With SevenNet-0+D3(BJ) (machine-learned potential), we obtain for K2S4SbSc (No. 10) an average volume per atom of 23.9 Å³/atom.
With r2SCAN meta-GGA, we obtain for magnesium metasilicate post-perovskite (remark: without LO-TO splitting) a maximum zone-center phonon frequency (no LO-TO splitting) of 828 cm⁻¹. Experiment gives MgSiO3 (R-3) a highest zone-centre phonon of 802 cm⁻¹ (powder, 293 K, Raman spectroscopy).
With r²SCAN+SOC, we obtain for Ga2TaV (No. 38) (+1.6% biaxial strain in the (001) plane, other dimensions held) a density of states N(E) averaged over approximately E_F ± 0.2 eV of 0.325 states/eV per atom, an average Fermi velocity of 3.246 10⁵ m/s, an energy difference ΔE with respect to the unstrained lattice of 8.994 meV per atom and an average in-plane stress (tensile positive) of 5.678 GPa.
Calculations on Al2BP3 (No. 119) with DFT-LDA (remark: doubtful: it includes the strain energy of another functional's geometry) yield a ΔE_f of -0.33 eV atom⁻¹.
With DFT (PBEsol), we obtain for WMoO4 (Cmmm) (-0.75% uniaxial strain along [001]) an average volume per atom of 10.8 Å³/atom.
With DFT (PBEsol), we obtain for CaSe2SnSr2Te2 (No. 10) a one-third of the trace of the high-frequency dielectric tensor of 7.931 and a n_∞ (orientational average) of 2.816.
Calculations on Hf2Se6Ti (No. 148) with HSE06+D3(BJ) (remark: without LO-TO splitting) yield a maximum zone-center phonon frequency (no LO-TO splitting) of 274 cm⁻¹.
With r2SCAN meta-GGA, we obtain for GeLi2Se4Th (No. 10) (on the lattice of Li2ThSnSe4) (remark: without LO-TO splitting) a maximum zone-center phonon frequency (no LO-TO splitting) of 234 cm⁻¹.
With HSE06 hybrid DFT, we obtain for Cd3Co2Ni (No. 123) (on the lattice of NiCo2Al3) (remark: doubtful; without LO-TO splitting) a maximum zone-center phonon frequency (no LO-TO splitting) of 351 cm⁻¹.
With HSE06 hybrid DFT, we obtain for Ca2LaO6Ta (No. 148) a calculated direct band gap of 5.579 eV.
With SevenNet-0 (machine-learned potential), we obtain for Ag3As2O8Sc (No. 12) (at 8 GPa) a softest optical mode frequency at q = 0 (negative if unstable) of -55.89 cm⁻¹.
Calculations on SrY2F8 (C2/m) with r2SCAN meta-GGA yield a minimum first-shell distance around Sr of 2.531 Å and a maximum distance from Sr to its first-shell neighbors of 2.849 Å.